Simulation summary

- columbite-type SnO2, (100)-oriented surface, 4.8-Å-thick slab: PW91 ionization energy 7.73 eV; vs experiment: SnO2 (rutile, P42/mnm): ionisation energy 8.5 eV